DFT results

Within HSE06@PBE, h-BN ([1-100], [11-20] shear strain component = +3.6%) is found to have a calculated band gap Eg of 4.81 eV. As measured, unstrained BN (hexagonal, P63/mmc) has a band gap of 6.4 eV (approximate). TaMnAl10 (P312) was studied in LDA, where its atomic volume equals 14.6 Å^3/atom. Ti2NbCo4Al5 (Pm) (-2.25% equibiaxial strain in (100), other strain components zero) was studied in PBEsol, where its density of states within about 0.4 eV of the Fermi energy equals 0.750 states/eV per atom, its elastic strain energy equals 16.58 meV atom⁻¹ and its mean biaxial stress (tension positive) equals -9.390 GPa. Within SevenNet-l3i5 (machine-learned potential), Cu2SnS3 (Cm) (atomic ordering with Cm symmetry) is found to have an atomic volume of 20.6 Å^3/atom. Measurements on Cu2SnS3 (Cc) find a volume of 20.06 Å³/atom (293 K, diffraction). ordered Ga0.75Al0.25P (P3m1) was studied in PBEsol, where its mh* (harmonic average over directions) equals 0.287 m0. A 2D sheet of ZrSnSe4 was studied in r2SCAN, where its density of states within about 0.2 eV of the Fermi energy equals 0.110 states/eV per atom. orthorhombic CrVO4 (-1.5% [001] uniaxial strain) was studied in PBE, where its distance from oxygen to the furthest atom in its first coordination sphere equals 2.003 angstrom and its average lateral strain equals 0.299 %. Within PBEsol, PrRu3B2 (P6/mmm) (-3% biaxial strain in the (0001) plane) is found to have a magnetic moment per atom of 0.01 μB/atom. Within PBE, ordered Ta0.5Nb0.5C (P3m1) is found to have a bulk modulus B of 245 GPa. CrZrHfN3 (P3m1) was studied in r2SCAN, where its magnetic moment per atom equals 0.00 μB/atom. palmierite-type Sr3P2O8 ((0001) biaxial strain, ε = -0.8%) was studied in MACE-MPA-0 (machine-learned potential), where its atomic volume equals 13.1 Å^3/atom. Measurements on unstrained Sr3P2O8 (R-3m) find a volume of 12.69 Å³/atom (diffraction). ordered Ga0.2Al0.8As (Cm) was studied in PBE0@PBE, where its calculated Eg (direct) equals 3.021 eV. Within PBEsol, Ba2TiNbO6 (P4/mmm) is found to have a formation energy from the elements of -3.11 eV atom⁻¹. ordered AlTe0.25Se0.375S0.375 (Cm) was studied in PBEsol+D3(BJ), where its calculated Eg (direct) equals 1.170 eV. Within PBE+D3(BJ), TiPBr (P3m1) ((0001) biaxial strain, ε = -0.5%) (remark: doubtful) is found to have a mean electronic dielectric constant ε∞ of 15.94 and a direction-averaged n(0) of 3.993. Within PBE, MgZn5O6 (P-4m2) (-0.75% [100] uniaxial strain) is found to have an atomic volume of 12.3 Å^3/atom.